DFT results

compound  symmetry  system  lab value  method  remark  result
L10 TiRh  -  ε<sub>biax</sub> = -1% in the (001) plane  unstrained TiRh (P4/mmm): volume = 14.95 Å³/atom (diffraction)  r2SCAN+rVV10  -  average volume per atom 14.5 A^3/atom
NbTiMoS6  P3m1  -  -  rVV10  doubtful: the average over energy may be far from the value at the Fermi level itself, and can even change the other way  N(E) within ~0.2 eV of E<sub>F</sub> 0.508 states/eV per atom
Cd1 Cl6 Cs1 Ga1  P312, trigonal  -  -  DFT (LDA)  -  arithmetic mean of the Voigt and Reuss shear moduli 7.16 GPa; isotropic Young's modulus in the Voigt–Reuss–Hill (VRH) scheme 19.83 GPa; elastic tensor component C<sub>11</sub> 40.81 GPa; elastic tensor component C<sub>12</sub> 25.98 GPa; elastic tensor component C<sub>13</sub> 22.68 GPa
Mg2AsBiO6  R3  on the lattice of Mg2ScBiO6  -  DFT-PBEsol  -  elastic tensor component C<sub>13</sub> 82.47 GPa; elastic tensor component C<sub>33</sub> 200.1 GPa; elastic tensor component C<sub>44</sub> 62.70 GPa; Poisson's ratio (Hill) 0.291; longitudinal sound velocity v<sub>l</sub> (polycrystalline) 5.982 km s⁻¹; transverse elastic wave velocity in the polycrystal 3.247 km s⁻¹
As1 Pa1 Te1  P4/nmm, tetragonal  -  -  r2SCAN-L  doubtful: it includes the strain energy of another functional's geometry  formation energy from the elements -0.98 eV/atom
PdLi6  R-3m  -  -  PET-OMat-S (machine-learned potential)  -  lowest ω<sub>opt</sub>(Γ) (< 0 if imaginary) 116.2 cm⁻¹
Co1 Ge2 Pb3 Sc3  P-62m, hexagonal  -  -  DFT-HSE06  -  theoretical VBM–CBM gap 0.00 eV
Ba4Mg4AsP3O2  Amm2  -4.5% biaxial strain in the (010) plane  -  HSEsol  -  theoretical lowest direct bandgap 0.542 eV
As1 Co3 P2 Sc6  C2, monoclinic  -  -  DFT-r2SCAN  -  N(E) within ~0.4 eV of E<sub>F</sub> 0.660 states/eV per atom
BaCrO4  I41/a  -1% uniaxial strain along [100]  -  DFT-r2SCAN  doubtful  directionally averaged hole effective mass (harmonic mean) 2.424 m0
TiNb3P4  Pmm2  -  -  DFT-PBEsol  -  lowest ω<sub>opt</sub>(Γ) (< 0 if imaginary) 95.56 cm⁻¹
YCo2Ge2  I4/mmm  -  -  PET-OMat-S (machine-learned potential)  without LO-TO splitting  top zone-centre optical mode 293 cm⁻¹
Ag1 Cu1 In2 S4  I-42m, tetragonal  [001], [110] shear strain component = +1.12%  -  DFT-HSE06  -  photon energy at which the absorption coefficient reaches 10 μm⁻¹ 2.941 eV; reflectance (589 nm) 19.28 %; refractive index at 589 nm 2.548; extinction coefficient at 589 nm 0.197; refractive index at 193 nm 2.446; extinction coefficient at 193 nm 1.273
Cd1 N2 Zr1  I4<sub>1</sub>/amd, tetragonal  -  -  WC  -  arithmetic mean of the Voigt and Reuss shear moduli 88.19 GPa; isotropic Young's modulus in the Voigt–Reuss–Hill (VRH) scheme 229.0 GPa; elastic tensor component C<sub>11</sub> 339.1 GPa; elastic tensor component C<sub>12</sub> 169.2 GPa; elastic tensor component C<sub>13</sub> 132.8 GPa
In4 N1 Sb3  P3m1, trigonal  -  -  PET-OMat-S (machine-learned potential)  doubtful: the cell is unstable against strain in DFT  elastic tensor component C<sub>11</sub> 12.84 GPa; elastic tensor component C<sub>12</sub> 71.49 GPa; elastic tensor component C<sub>13</sub> 26.89 GPa; elastic tensor component C<sub>33</sub> 80.27 GPa; elastic tensor component C<sub>44</sub> 13.61 GPa
As3 B5 P1 Sb1  R3m, rhombohedral  ε<sub>biax</sub> = +3% in the (10-10) plane  -  GFN1-xTB (tight binding)  -  average volume per atom 14.2 A^3/atom
GaPd6Te  P4/mmm  -  -  DFT-PBEsol  -  N(E) within ~0.2 eV of E<sub>F</sub> 0.581 states/eV per atom; arithmetic mean of the Voigt and Reuss shear moduli 49.89 GPa; isotropic Young's modulus in the Voigt–Reuss–Hill (VRH) scheme 136.7 GPa; elastic tensor component C<sub>11</sub> 223.3 GPa; elastic tensor component C<sub>12</sub> 146.9 GPa; elastic tensor component C<sub>13</sub> 152.9 GPa
Mo1 S1 Se1  Cm, monoclinic  -  Mo1 S1 Se1 (P3m1): optical gap = 1.78 eV (film, 1 layer, 0 K, photoluminescence of the neutral exciton)  GFN1-xTB (tight binding)  doubtful: it relaxed to a cell whose proportions differ from the given one's by over 8%  theoretical VBM–CBM gap 1.04 eV
Au2 Co6 In3 Pd1  P3m1, trigonal  -  -  DFT-r2SCAN  doubtful: it includes the strain energy of another functional's geometry  formation energy from the elements 0.14 eV/atom
Ge3 Hf5  P6<sub>3</sub>/mcm, hexagonal  under biaxial strain of -1.5% in the (0001) plane, other dimensions fixed  -  DFT-r2SCAN  -  N(E) within ~0.4 eV of E<sub>F</sub> 0.456 states/eV per atom; strain energy per atom 11.12 meV atom⁻¹; avg. in-plane stress (+ = tension) -6.317 GPa
Pd4 Ti1 V1  C2/m, monoclinic  -  -  DFT-PBEsol  -  compression modulus 206 GPa
Ac2Y4O8IBr  I4/mmm  on the lattice of Ac2La4O8IBr  -  DFT-PBEsol  -  directionally averaged hole effective mass (harmonic mean) 1.399 m0
Ta1 V8  I4/mmm, tetragonal  ε<sub>biax</sub> = +1.5% in the (001) plane  -  DFT-r2SCAN  -  average volume per atom 14.1 A^3/atom
C<sub>4</sub>H<sub>8</sub>N<sub>10</sub>O<sub>8</sub>  P-1, triclinic  -  -  DFT (LDA)  -  theoretical VBM–CBM gap 2.62 eV